DFT results

formula	space group	system	experimental value	functional	volume [Å³ per atom]
AgIn₃La₂	Cm	-	-	PBEsol	26.3
Al₄Co₃Ir	P4/mmm	-	-	LDA	11.6
PdPtRhZr	Pmmm	-	-	HSEsol+SOC	15.2
As₂Ga₄NP	I4̄	-	-	PBEsol	18.6
ordered Ga₀.₂₅Al₀.₇₅N	Cm	-	-	PBEsol	10.7
Cu₂Sc₃Zn	P4/mmm	-0.5% uniaxial strain along [110]	-	HSE06	17.9
NiAs-type NbS	P6₃/mmc	-	volume 15.42 Å³/atom (diffraction)	LDA	15.0
HfSSe	Pnma	-	-	HSE06	21.4
YSc3In4	I4/mmm	-	-	r²SCAN	23.3
C₇Ge₅Ti₂	R3m	-1.2% biaxial strain in the (0001) plane	-	PBEsol	12.0
Mg2Sc2Ir4B	I4/mmm	-	-	r²SCAN	15.2
MgSn₅	P6̄2m	+2.25% uniaxial strain along [0001]	-	OFR2	25.6
AuNi₂W	I4̄m2	-	-	HSE06	13.2
Nb₁₀PbSn	C2/m	-0.75% uniaxial strain along [100]	-	HSEsol	18.0
C₄Pb₇Si₃	R3m	-	-	PET-MAD-S 1.6 (machine-learned potential)	22.5
Ba₂CaS₄Sr	P2/m	+1.5% uniaxial strain along [100]	-	PET-OMAD-S (machine-learned potential)	28.2
LaPd₂Sb₂Zr	P3̄m1	-	-	HSE06	22.4
Mg₂SiTe₄	I4̄2m	-	-	PBEsol	33.5
Ag₂CuSiTe₄	I4̄2m	+3% uniaxial strain along [001]	-	r2SCAN+SOC	28.9
B₄Nb₂Ti	Immm	-	-	PBEsol	10.0
Ba2Ga3Si	P6/mmm	-	-	optPBE-vdW	28.4
Ag₂Pt₂Zn	I4/mmm	-	-	PBEsol	15.2
In₂LaRh	Cmcm	-	volume 22.85 Å³/atom (diffraction)	SevenNet-l3i5 (machine-learned potential)	23.7
AgGa₂Ti₃	P4/mmm	-	-	r²SCAN	15.9
KNa2P	Fm-3m	-	-	PBEsol+D3	22.0
Se₂Sn	R3̄m	-	Se2Sn (P-3m1): volume 25.74 Å³/atom (diffraction)	r2SCAN+D3(BJ)	26.7
GaIn₂N₇Sc₄	R3m	-	-	r2SCAN+D3(BJ)-ATM	11.4
hexagonal TeZn	P6₃mc	+1.5% uniaxial strain along [0001]	unstrained TeZn (P63mc): volume 27.59 Å³/atom (diffraction)	MACE-MPA-0 (machine-learned potential)	30.2
L12 Pd3Sn	Pm-3m	-0.75% biaxial strain in the (111) plane	unstrained Pd3Sn (Pm-3m): volume 15.71 Å³/atom (diffraction)	r²SCAN	15.9
S₃Se₂TeZn₆	P3m1	-	-	SevenNet-l3i5+D3(BJ) (machine-learned potential)	22.0
Ge₂HfNbTaZr	C2/c	-	-	PBEsol	18.0
CdMn₂Si	P4/mmm	-	-	PET-OMat-S (machine-learned potential)	14.0